- LuNi2 Laves phase: DFT-PBEsol volume 14.1 Å³ per atom [expt.: volume = 14.69 Å³/atom (diffraction)]
- L10 AgPd (space group P4/mmm, No. 123): DFT-PBE density of states within about 0.4 eV of the Fermi level 0.564 states/eV per atom, energy of mixing from Ag and Pd in the Fm-3m structure -44.08 meV/atom
- tetragonal Al2AsSb (space group P-4m2, No. 115), (001) plane strained biaxially by +1.5%: DFT-PBE mean electron effective mass 0.14 electron masses
- C15 CaPt2 (space group Fd-3m, No. 227): DFT-PBEsol electron-phonon coupling constant λ 0.519, electrons' mean free path at 300 K 4.718 nm
- W4Al2CN (space group P-3m1): DFT-PBEsol formation energy -0.04 eV per atom
- tetragonal hafnium zirconium molybdenum nitride HfZrMo2N4 (space group P4/mmm, No. 123), cell parameters taken from HfZrTi2N4: rVV10 density of states within about 0.2 eV of the Fermi level 0.635 states/eV per atom
- half-Heusler NiSbY, at a pressure of 2 GPa: DFT-PBEsol lowest optical phonon at the zone centre (negative if imaginary) 179.7 cm⁻¹, mean lattice thermal conductivity at 300 K 10.68 W/(m K), mean lattice thermal conductivity at 300 K with a single isotope of each element 10.99 W/(m K) [expt.: NiSbY (F-43m) at ambient pressure: thermal conductivity = 2.3 W/(m K) (300 K, lattice part)]
- cubic intermetallic TiNi2Ga (space group Fm-3m, No. 225), cell parameters taken from TiNi2Sn: DFT-PBEsol elastic constant C44 44.86 GPa, largest spin moment on one atom 0.000 μB, Poisson's ratio (Hill average) 0.367, longitudinal speed of sound in a polycrystal 4.541 km/s, transverse speed of sound in a polycrystal 2.083 km/s, elastic Debye temperature 291.6 K
- rock-salt NbC (space group Fm-3m), +1.6% biaxial strain in the (111) plane, other dimensions held: DFT-PBEsol (remark: without LO-TO splitting) highest zone-center phonon frequency 508 cm⁻¹ [expt.: unstrained NbC (Fm-3m): zone-centre TO phonon = 17 THz (zone-centre optical mode, TO and LO not distinguished)]
- tetragonal C2SiTi (space group P-4m2, No. 115): DFT (r2SCAN) mean electron effective mass 0.47 electron masses
- zinc-blende gallium phosphide (space group F-43m, No. 216), at a pressure of 8 GPa: DFT (LDA) mean electron effective mass 0.31 electron masses [expt.: GaP (F-43m): electron mass = 0.25 m_e (n-type, cyclotron mass, B along [100], pulsed-field cyclotron resonance)]
- MgGeN2 (space group R-3m): DFT-PBE computed smallest direct gap 2.615 eV [expt.: MgGeN2 (Pna21): band gap = 4.28 eV (film, optical transmittance)]